First-principles data

With Stillinger-Weber (force field), we obtain for Cd2HgS2Te (P3m1) (remark: without LO-TO splitting) a highest Γ-point phonon frequency of 356 1/cm.
With MACE-MPA-0 (machine-learned potential), we obtain for FePt4 (I4/m) a VRH shear modulus G of 85.15 GPa, an isotropic Young's modulus in the Voigt–Reuss–Hill (VRH) scheme of 228.6 GPa, an elastic stiffness coefficient c11 of 337.0 GPa, an elastic stiffness coefficient c12 of 180.2 GPa, an elastic stiffness coefficient c13 of 206.7 GPa and an elastic stiffness coefficient c33 of 313.8 GPa.
With PBEsol, we obtain for MgCN2 (R-3m) (+0.5% biaxial strain in the (11-20) plane) a calculated energy band gap of 3.59 eV.
With HSE06, we obtain for CCo2RuSc (P4/mmm) (remark: doubtful) an E_f of -0.32 eV per atom.
Calculations on B6HfZr2 (P6/mmm) with LDA yield an atomic volume of 9.8 A^3/atom.
With MACE-MPA-0 (machine-learned potential), we obtain for BiPSc2 (P63/mmc) (P = 0.5 GPa) (remark: without LO-TO splitting) a highest Γ-point phonon frequency of 324 1/cm.
Calculations on NbRu2 (I4/mmm) (on the lattice of MoRu2) with HISS+SOC yield a calculated energy band gap of 0.00 eV.
Calculations on ClH2I3Y2 (P3m1) with LDA (remark: without LO-TO splitting) yield a highest Γ-point phonon frequency of 1058 1/cm.
Calculations on Br4Cu2KNa (I222) with r²SCAN yield a mh* (harmonic average over directions) of 1.247 m_e.
With PET-OMat-S (machine-learned potential), we obtain for CdNi6Ta (P4/mmm) an atomic volume of 12.6 A^3/atom.
With PET-OMat-S (machine-learned potential), we obtain for Ag2AlInS2Se2 (C2) an E_f of -0.56 eV per atom.
With DSH, we obtain for BiLu2O6Y (R3) a calculated energy band gap of 5.06 eV.
In experiments on unstrained ScNbO4 (monoclinic wolframite-type, P2/c), the band gap is 4.8 eV (powder, UV-vis diffuse reflectance). With HSE06, we obtain for scandium orthoniobate (ScNbO4) (C2/m) (+1.6% isotropic strain within the (001) plane) a calculated Eg^dir of 5.347 eV, an E_strain of 7.639 meV per atom and a direction-averaged in-plane stress σip (positive for tension) of 5.438 GPa.
Calculations on magnesium boronitride (Mg3BN3) (P4/mmm) (uniaxial strain ε = +2.4% along [001]) with r²SCAN (remark: doubtful) yield a c-axis component of the lattice thermal conductivity tensor at 300 K of 11.95 W/(m·K).
Calculations on MgAg2GeSe4 (I-4) with LDA yield a mh* (harmonic average over directions) of 0.165 m_e.
Calculations on AlAuS2 (P3m1) (constrained to the AgAlS2 lattice) with HSE06 yield an average distance from each atom to its closest neighbor of 2.377 Å and a mean Au-site bond distance (CN = 4) of 2.669 Å.
With MACE-MPA-0 (machine-learned potential), we obtain for Al2GeO6Zr (P-3m1) (remark: doubtful: it relaxed to a cell whose proportions differ from the given one's by over 8%) an E_f of -2.63 eV per atom.
Calculations on BMo2Si (P63/mmc) (constrained to the Mo2BGe lattice) with r²SCAN yield a density of electronic states g(E) within roughly 0.2 eV on either side of the Fermi level of 0.491 states/eV per atom.
With PBEsol, we obtain for AlAuV (Cmcm) a net magnetic moment μ of 0.45 μ_B/atom.
With PBEsol, we obtain for BCaIr (P-6m2) a B0 of 124 GPa.
With LDA, we obtain for Nb2TiMo (F-43m) an atomic volume of 16.1 A^3/atom.
Calculations on FeNiPt2 (P4/mmm) with OFR2 yield a density of electronic states g(E) within roughly 0.2 eV on either side of the Fermi level of 0.772 states/eV per atom, a mean Fermi velocity ⟨vF⟩ of 3.667 10⁵ m/s, a spin polarization P close to the Fermi level of -53.73 % and a maximum site-projected spin moment of 3.204 μB.
Calculations on LaO6PbSb (P312) (+1% isotropic strain within the (11-20) plane) with r²SCAN yield a static dielectric constant ε0 of 15.5.
Calculations on Cs2FH2I3 (Fmm2) with PBEsol yield a mh* (harmonic average over directions) of 0.744 m_e.